## monoclinic Ga4TeSe2S [Cm], +1.2% isotropic strain within the (001) plane
LDA results
computed band gap: 0.17 eV

## tetragonal KAg2PS4 [I-42m]
GGA-PBEsol results
remark: without LO-TO splitting
highest phonon wavenumber at q = 0 (without LO–TO splitting): 515 cm⁻¹

## InSbSeTe2, 2D sheet
PBE+D3(BJ) results
remark: doubtful
E_vac − E_CBM: 4.29 eV

## tetragonal germanium dioxide
r²SCAN results
cell volume per atom: 9.4 Å³ per atom
experiment: volume 9.23 Å³/atom (diffraction)

## monoclinic Si3Ge3N8 [Pm], applied [100]–[010] shear of +1.5%
GGA-PBE results
energy difference ΔE with respect to the unstrained lattice: 0.623 meV atom⁻¹
shear stress: 1.148 GPa

## cubic MgCr2O4 (magnesium chromite) [Fd-3m]
GGA-PBEsol results
remark: not the ground state
me*: 1.00 m_0

## orthorhombic KMgHBr2 [Pmmm]
MACE-MPA-0 (machine-learned potential) results
lowest Γ-point phonon frequency excluding acoustic modes (imaginary reported as negative): 66.66 cm⁻¹

## Sn7Si [P3m1], +0.75% biaxial strain in the (10-10) plane
PBE0 results
remark: doubtful: the step to a band edge, which was taken from another method's bands, may not hold here
computed band gap: 0.19 eV

## Pd3AgCuIn [P3m1]
GGA-PBEsol results
heat of formation: -0.28 eV per atom

## RuSi2 [Fm-3m]
PET-OMat-S (machine-learned potential) results
remark: without LO-TO splitting
highest phonon wavenumber at q = 0 (without LO–TO splitting): 290 cm⁻¹

## trigonal CSi3O8 [P3m1]
SCAN results
remark: doubtful
harmonic mean of the directional hole effective masses: 1.388 m_0

## Mn2AuIn [P4/mmm]
PET-OMat-S (machine-learned potential) results
heat of formation: 0.08 eV per atom

## cubic Cu (copper) [Fd-3m]
GGA-PBE results
density of states within about 0.2 eV of the Fermi energy: 0.303 states/eV per atom

## rhombohedral Zr2CN [R-3m], -0.75% isotropic strain within the (0001) plane
GGA-PBEsol results
density of states within about 0.2 eV of the Fermi energy: 0.251 states/eV per atom
average vF: 8.135 10⁵ m/s
energy difference ΔE with respect to the unstrained lattice: 2.321 meV atom⁻¹
average in-plane stress (σxx + σyy)/2 (tensile > 0): -4.005 GPa

## rhombohedral antimony [R-3m], -0.5% isotropic strain within the (0001) plane
r²SCAN+D4 results
remark: doubtful: the k-mesh, or the interpolation on it, may be too coarse
density of states within about 0.2 eV of the Fermi energy: 0.076 states/eV per atom

## tetragonal lead ruthenium zirconium oxide PbRu2ZrO6 [P4/mmm]
GGA-PBEsol results
remark: doubtful
DOS at the Fermi level: 0.661 states/eV per atom

## NiAs-type TiSb [P63/mmc], +1% uniaxial strain along [0001]
AM05 results
density of states within about 0.2 eV of the Fermi energy: 0.914 states/eV per atom
average vF: 2.553 10⁵ m/s

## CsCl-type nickel monoaluminide
GGA-PBE results
remark: without LO-TO splitting
highest phonon wavenumber at q = 0 (without LO–TO splitting): 291 cm⁻¹

## trigonal cobalt nickel silicide CoNi7Si4 [P-3m1]
WC results
remark: doubtful: it includes the strain energy of another functional's geometry
heat of formation: -0.52 eV per atom

## rock-salt indium nitride
GGA-PBE results
bulk modulus: 161 GPa
experiment: bulk modulus 163 GPa (rock-salt, high-pressure phase, zero-pressure value, energy-dispersive XRD)

## trigonal Pd-Au-Sn compound PdAuSn2 [P-3m1], uniaxial strain ε = +1% along [0001]
GGA-PBEsol results
cell parameter a: 4.145 angstrom
length of lattice vector c: 5.645 angstrom
mass density: 10.69 g/cm^3
average nearest-neighbour interatomic distance: 2.759 angstrom
min. Pd–1NN distance: 2.738 angstrom
maximum distance from Pd to its first-shell neighbors: 2.823 angstrom

## tetragonal hafnium zirconium titanium oxide HfZr2TiO8 [P-4m2]
GW (G0W0@PBE) results
computed minimum direct band gap: 3.834 eV

## tetragonal lithium nickel copper oxide Li2NiCuO4 [I-4m2]
r²SCAN results
density of states within about 0.2 eV of the Fermi energy: 0.302 states/eV per atom

## MgCu2-type ScAl2
PET-OMat-S (machine-learned potential) results
cell volume per atom: 18.2 Å³ per atom

## trigonal barium potassium sulfide BaK2S2 [P-3m1]
LDA results
lowest Γ-point phonon frequency excluding acoustic modes (imaginary reported as negative): 93.53 cm⁻¹

## Cs2SrZnBr6 [I4/m]
GGA-PBE results
remark: doubtful
harmonic mean of the directional hole effective masses: 1.580 m_0

## monoclinic Ga2In2AsSb3 [Pm]
r²SCAN results
cell volume per atom: 30.4 Å³ per atom

## hexagonal hafnium niobium nitride HfNb3N4 [P-6m2], -1.5% isotropic strain within the (10-10) plane
GGA-PBEsol results
length of lattice vector c: 10.83 angstrom
mass density: 10.24 g/cm^3
average nearest-neighbour interatomic distance: 2.173 angstrom
min. Hf–1NN distance: 2.210 angstrom
maximum distance from Hf to its first-shell neighbors: 2.222 angstrom
ε⊥ (normal to the (10-10) plane): 0.923 %

## La2Mn3Ir3Ge4 [P2/m], +0.75% biaxial strain in the (001) plane
GGA-PBEsol results
cell volume per atom: 17.0 Å³ per atom

## orthorhombic Cr2O3S3 [Cmm2]
LDA results
remark: doubtful
density of states within about 0.2 eV of the Fermi energy: 0.318 states/eV per atom
spin polarisation in the vicinity of the Fermi level: -8.15 %

## orthorhombic zinc cobalt oxide Zn4Co6O13 [Fmm2]
r²SCAN results
magnetic moment: 0.00 μB/atom

## hexagonal Ru-Pt compound Ru3Pt [P-6m2], -1% isotropic strain within the (0001) plane
PET-MAD-S 1.6 (machine-learned potential) results
cell volume per atom: 13.8 Å³ per atom